Computed values

crystal & symmetry & case & functional & remark & result & expt. \\
\hline
marcasite-type ruthenium diphosphide & - & - & PBE & - & enthalpy of formation -0.63 eV per atom & - \\
cubic sodium wolframate & - & - & PBE & of the electrons alone, at long wavelengths & refraction index 1.67; birefringence 0.000 & refractive index = 1.679 (powder, at 589 nm, grain immersion) \\
CsPbI$_{2}$Br & Pnma & - & LDA & - & computed smallest valence-to-conduction band separation at the same k-point 1.60 eV & - \\
Ba2YInSe5 & Cmc21 & - & BEEF-vdW & - & enthalpy of formation -1.69 eV per atom & - \\
tiemannite (mercury(II) selenide) & - & - & r2SCANh & - & average volume per atom 29.3 Å³/atom & volume = 28.15 Å³/atom (diffraction) \\
zinc-blende copper monochloride & - & based on the r2SCAN crystal structure & an optimally tuned hybrid with spin-orbit coupling & - & computed bandgap 3.41 eV & band gap = 3.4 eV (direct) \\
B2 ScPt & Pm$\bar{3}$m & - & vdW-DF2 & - & cell length a 3.379 angstrom & a = 3.27 Å (CsCl type) \\
InTe & Fm-3m & - & vdW-DF-cx & - & TO phonon frequency at Γ 91.5 cm-1 & - \\
sodium trifluoromanganate & Pnma & - & HSE06+D3 & - & Mn spin moment 4.25 μ_B & - \\
orthorhombic neodymium ferrite & - & - & r2SCAN+D4 & 4f moments left out & Fe spin moment 3.80 μ_B & ordered moment = 4.6 μB (orthorhombic perovskite, for Fe, neutron diffraction) \\
Heusler Rh2MnGe & Fm-3m & - & revTPSS & - & enthalpy of formation -0.52 eV per atom & - \\
triiron aluminide & Fm$\bar{3}$m & - & BLYP & - & average volume per atom 12.2 Å³/atom & - \\
CsBiGeS$_{4}$ & P2$_{1}$/c & r2SCAN+rVV10 optimized structure & HISS & - & computed bandgap 2.86 eV & CsBiGeS4 (monoclinic): band gap = 2.28 eV \\
half-Heusler titanium cobalt antimonide & - & - & LDA & - & magnetic moment 0.00 Bohr magnetons per atom & - \\
BiTeI & P3m1 & - & OFR2 & - & enthalpy of formation -0.38 eV per atom & formation enthalpy = -82.58 kJ/mol (298 K, EMF data of Aliev and Babanly 2008) \\
Re$_{4}$Si$_{7}$ & Cm & - & PBEsol & - & computed bandgap 0.00 eV & ReSi1.75 (alloy, triclinic, P1): band gap = 0.15 eV (298 K, indirect, optical measurements) \\
zircon-type ZrSiO$_{4}$ & - & - & BLYP & - & enthalpy of formation -3.22 eV per atom & formation enthalpy = -2033.4 kJ/mol (zircon) \\
rock-salt zirconium(IV) carbide & Fm$\bar{3}$m & - & LAK & - & shear modulus (isotropic average) 170 GPa; isotropic Young's modulus 407 GPa; ν$_{iso}$ 0.197; elastic stiffness constant C$_{11}$ 460 GPa; elastic stiffness constant C$_{12}$ 106 GPa; elastic stiffness constant C$_{13}$ 106 GPa & shear modulus = 170 GPa (cubic, polycrystal, 293 K), Young's modulus = 380 GPa (face-centred cubic, 293 K), Poisson's ratio = 0.19 (cubic), C11 = 472 GPa (cubic, single crystal, 298 K), C12 = 100 GPa (roughly, at room temperature, from phonon dispersion curves) \\
Th2S3 & Pnma & - & B3LYP & - & cell length a 10.949 angstrom; b-axis length 3.970 angstrom; c lattice constant 11.279 angstrom & a = 10.99, b = 3.96, c = 10.85 Å (diffraction, on the paper's own axes) \\
Ce7Ni3 & P63mc & - & AM05 & - & enthalpy of formation -0.10 eV per atom & - \\
cubic cobaltous oxide & Fm$\bar{3}$m & - & r2SCAN+D3, with HSE06's ε∞ & D3 may have made this false & static relative permittivity 14.4 & static permittivity = 12.9 (298 K, at 100 Hz to 10 GHz) \\
antifluorite dimagnesium silicide & - & - & optB88-vdW & - & computed smallest valence-to-conduction band separation at the same k-point 1.92 eV & smallest direct gap = 2.27 eV (antifluorite, E0 transition at k = 0, tentative assignment, electroreflectance) \\
γ'-Bi$_{2}$MoO$_{6}$ & - & - & B3LYP & it relaxed far from the starting structure & cell length a 17.598 angstrom; b-axis length 23.065 angstrom; c lattice constant 5.795 angstrom; β 89.78 ° & - \\
alpha-aluminum(III) oxide & - & - & r2SCAN & of the electrons alone, at long wavelengths & birefringence 0.00835 & size of the birefringence = 0.0079 (sapphire, single crystal, at 900 nm) \\